AgRbSiF6 (P312) by GGA-PBEsol → bulk modulus 27 GPa
Ta5WV4 (P4/mmm) by HISS → density of states within about 0.2 eV of the Fermi level 1.123 states/eV per atom
C40 CrSi2 (P6_222), -2% strain applied along the [11-20] axis by HSE → calculated band gap 1.41 eV [expt.: unstrained CrSi2 (P6222): band gap = 0.35 eV]
CsRhSe2 (R-3m) by DFT-LDA → lowest optical phonon at the zone centre (negative if imaginary) 66.23 cm⁻¹